We ran r2SCAN on ScInOSe2 in P4/nmm and found that its calculated band gap is 0.0 eV.
When Rb2MgGeO4 in I-4 is calculated with HSE06, the calculated band gap is 5.2 eV.
We ran PBEsol on Ta3Rh5 in Amm2 (remark: doubtful: the average over energy may be far from the value at the Fermi level itself, and can even change the other way) and found that its density of states within about 0.2 eV of the Fermi level is 0.809 states/eV per atom.
When K2PdH6 in Fm-3m is calculated with HSE03, the calculated smallest direct gap is 4.308 eV.
When Ta4NbW5 in P4/mmm is calculated with HSE06, the volume is 17 Å³ per atom.
When Au2In2CuSb in R3m is calculated with HSE06, the density of states within about 0.2 eV of the Fermi level is 0.310 states/eV per atom.
When ScInSb2S6 in R3m ((0001)-plane biaxial strain: -3%) is calculated with rVV10, the energy relative to the unstrained cell is 16.72 meV/atom and the mean in-plane stress, positive in tension is -3.871 GPa.
When LiHgN in R3m is calculated with r2SCAN, the volume is 15 Å³ per atom.
Experiment gives NdCuSi (P63/mmc) a = 4.21, c = 7.829 Å (polycrystal, 295 K, powder X-ray diffraction). We ran PBEsol on NdCuSi in P63/mmc and found that its density is 6.693 g/cm³, its mean distance to the nearest neighbour is 2.622 Å, its lattice constant a is 4.128 Å, its lattice constant c is 7.931 Å and its mean distance from the Nd site to its 12 nearest neighbours is 3.100 Å.
We ran PBEsol on Ge2SiC in R3m (remark: doubtful: it relaxed to a cell whose proportions differ from the given one's by over 8%) and found that its density of states within about 0.4 eV of the Fermi level is 0.145 states/eV per atom.
We ran PBEsol on Ba2LaSbO6 in Fm-3m (on the lattice of Ba2HoSbO6) and found that its lowest optical phonon at the zone centre (negative if imaginary) is -153.9 cm⁻¹.
When BeZn4Se3Te2 in Imm2 is calculated with r2SCAN, the formation energy is -0.7 eV per atom.
When SrMgNiGa in R3m is calculated with r2SCAN-L, the volume is 23 Å³ per atom.
When AuIrS2 in R-3m is calculated with PBEsol, the formation energy is -0.4 eV per atom.
We ran r2SCAN on Mg2Pt3As in R-3m (same cell size and shape as Mg2Ni3As) and found that its mean distance to the nearest neighbour is 2.490 Å and its mean distance from the Pt site to its 12 nearest neighbours is 2.636 Å.
We ran HSE06 on Ag2HgGeTe4 in I-4 ((001)-plane biaxial strain: +1.5%) and found that its calculated band gap is 0.5 eV.